DFT results

Crystal	Space group	Case	Method	Remark	Result	lab value
(100) MoPt₄ surface	I4/m	12.4 Å thick film	GAM	doubtful: it includes the strain energy of another functional's geometry	surface formation energy 2.38 J m-2	-
SeSn	P2₁/m	two-dimensional structure, 2L	DFT-r2SCAN	doubtful: the cells may differ in a second way, such as a distortion that only some of them made, so their differences needn't come from the stated change	ionization energy 4.61 eV	SeSn (orthorhombic (GeS-type, Pnma)): ionisation energy = 4.92 eV ((100) face, XPS secondary cut-off)
SrY2O4	Fd-3m	-	DFT-HSE06	-	incompressibility 117 GPa	-
Ge₄Pd₅Pt₄	I4/m	-	PET-OMat-S (machine-learned potential)	-	formation energy -0.42 eV/atom	-
(0001) Ag₃Au₂ surface	R-3m	11.8 Å thick film	DFT (LDA)	-	WF 4.98 eV	-
Cl₆HfLi₂	R-3	-	HSE06+D3	-	unit-cell edge length a 6.316 angstrom; lattice constant c 18.00 angstrom; D_calc 3.246 g/cm3; average nearest-neighbour interatomic distance 2.469 angstrom; average interlayer spacing 5.999 angstrom	-
(11-20) Sb₂TeY₃ surface	P-3m1	8.6 Å thick film	DFT-PBEsol	-	WF 3.63 eV	-
(100) AuCl₆CuRb₂ surface	I4/mmm	3.5 Å thick film	DFT-HSE06	-	surface formation energy 0.09 J m-2	-
MgLa2Y	C2/m	(100) surface, 13.1 Å film	DFT-r2SCAN	-	DOS near EF (about ±0.2 eV) 1.195 states/eV per atom	-
Ni₃Pt₂Sn₄	P3m1	neutral Sn antisite on the Pt site (8-fold site), relative to the pure elements, supercell of 36 atoms	DFT-r2SCAN	-	E_f 1.94 eV	-
OTeY	Cmce	-	SevenNet-0 (machine-learned potential)	-	GH 25.75 GPa; E_VRH 70.27 GPa; highest zone-center phonon frequency of the computed cell 454.8 cm-1; Voigt-Reuss-Hill Poisson ratio ν_VRH 0.364; polycrystalline longitudinal sound velocity 4.456 km/s; S-wave velocity of the polycrystalline material 2.057 km/s	-
ZnTiN2	I-42d	neutral F interstitial, 40-atom cell, from the pure elements	r2SCAN+rVV10	-	E_f -0.05 eV	-
(100) Ge₂MgPdSr surface	I-4m2	4.3 Å thick film	HSE12s	doubtful: it includes the strain energy of another functional's geometry	surface formation energy 0.88 J m-2	-
(100) CGa₂Mn₂Sc₂ surface	C2/m	4.3 Å thick film	DFT-HSE06	-	computed Eg 0.00 eV	-
TaMoN2	P-3m1	(10-10) surface, 12.4 Å film	DFT-PBEsol	-	average nearest-neighbour interatomic distance 2.136 angstrom; film thickness measured between the outermost atomic centers 11.19 angstrom; minimum distance between any two atoms 2.081 angstrom	-
scheelite-type AgO₄Re	-	Pb-for-Ag substitution, dopant: Pb, 12.5%	DFT-PBEsol	-	computed largest gap near EF 1.713 eV; computed energy gap between occupied and unoccupied states 0.000 eV	-